| Compound | Symmetry | experimental value | Theory | Highest mode slope [cm-1/GPa] | Highest mode Gruneisen parameter | Least Gruneisen parameter of modes from 50 cm-1 | Bulk modulus [GPa] |
|---|---|---|---|---|---|---|---|
| InTe | R3m | InTe (I4/mcm): bulk modulus 28.7 GPa (high-pressure diffraction) | r²SCAN+rVV10 | 5.2 | 0.53 | 0.4 | 21 |
| SmRuSi | P4/nmm | - | r2SCAN | 3.1 | 0.82 | 0.35 | 91 |
| Ba₂NbN₃ | C2/c | - | r2SCAN | 3.8 | 0.28 | 0.06 | 66 |
| MnPtF₆ | R-3 | - | r²SCAN+U | 3.5 | 0.16 | -0.43 | 26 |